DFT results

Y₄PdBr₅ [C2/m, #12] was studied in optB86b-vdW, where its E_f equals -1.5 eV per atom.
Within r2SCAN, LaRhZn [Pnma, #62] is found to have an E_f of -0.7 eV per atom.
BaMgPH [P4/nmm, #129] was studied in r2SCAN, where its E_f equals -1.0 eV per atom.
Within PBE, NaMnVO4 [Cmcm] is found to have an E_f of -2.1 eV per atom.
Within r2SCAN, V₂WRe₂ [I4mm, #107] (no spin) is found to have an E_f of -0.3 eV per atom.
Within r²SCAN+U+rVV10, KFeCl₃ [Pnma, #62] is found to have an E_f of -1.7 eV per atom.
Within r²SCAN+D4, spinel Y₂CdS₄ [Fd3̄m, #227] is found to have an E_f of -2.0 eV per atom.
Within r2SCAN, BaSrAt₄ [Pm, #6] is found to have an E_f of -1.7 eV per atom.
Fe2CrMoO6 [R3] was studied in r²SCAN+U, where its E_f equals -1.9 eV per atom.
Within r2SCAN, LuCuAl₂ [Cmcm, #63] is found to have an E_f of -0.5 eV per atom.
SrMg₂Br₆ [C2/m, #12] was studied in HSE06+D3, where its E_f equals -1.9 eV per atom.
BaMn2Ge2 [I4/mmm] was studied in PBE, where its E_f equals -0.3 eV per atom.
Within r²SCAN+U, AgMnF5 [C2/c] is found to have an E_f of -2.2 eV per atom.
Within r²SCAN+rVV10, KNaP₃ [Fmmm, #69] is found to have an E_f of -0.5 eV per atom.
Ca₂Ni₅Ga [P3̄m1, #164] was studied in r²SCAN+rVV10, where its E_f equals -0.2 eV per atom.
LiMgF₃ [C2/m, #12] was studied in r²SCAN0, where its E_f equals -3.6 eV per atom.
Within HSE06, Li2LuYF8 [I-4] is found to have an E_f of -3.9 eV per atom.
LaCuSb [P63/mmc] was studied in r2SCAN, where its E_f equals -0.9 eV per atom.
CeOs₂Si₂ [I4/mmm, #139] was studied in r2SCAN, where its E_f equals -0.8 eV per atom.
Within r²SCAN+rVV10, PbBi₂O₆ [P3̄1m, #162] is found to have an E_f of -1.0 eV per atom.
KB5C [P4/nmm] was studied in PBE, where its E_f equals -0.1 eV per atom.
AgTe [Cmcm, #63] was studied in r2SCAN, where its E_f equals 0.0 eV per atom.
LaSnP₂ [P4/nmm, #129] was studied in PBE, where its E_f equals -0.7 eV per atom.
MnSbO₂F [Cc, #9] was studied in r²SCAN+U, where its E_f equals -2.0 eV per atom.
CdC6I2 [P63mc] was studied in r²SCAN+rVV10, where its E_f equals -0.2 eV per atom.
Within r2SCAN, CaAl2SiO6 [P21/c] is found to have an E_f of -3.3 eV per atom. Experimentally, CaAl2SiO6 (Ca-Al pyroxene, C2/c) has a formation enthalpy of -3279 kJ/mol (298 K).
Bi₂Fe₂Mo₂O₁₃ [P312, #149] was studied in r2SCAN, where its E_f equals -1.6 eV per atom.
IrBe₃ [I4/mmm, #139] was studied in r2SCAN, where its E_f equals -0.5 eV per atom.
La₂MnH₇ [P3m1, #156] was studied in PBE, where its E_f equals -0.4 eV per atom.
NdO(OH) [P2₁, #4] was studied in r2SCAN, where its E_f equals -2.8 eV per atom.
Within r2SCAN, Na₂PbTiO₄ [C2, #5] (no spin) is found to have an E_f of -2.3 eV per atom.
Within PBE, praseodymium nitride [P6₃mc, #186] is found to have an E_f of -1.2 eV per atom. Measurements on PrN (Fm-3m) find a formation enthalpy of -321.3 kJ/mol (powder, 298 K, oxide melt solution calorimetry).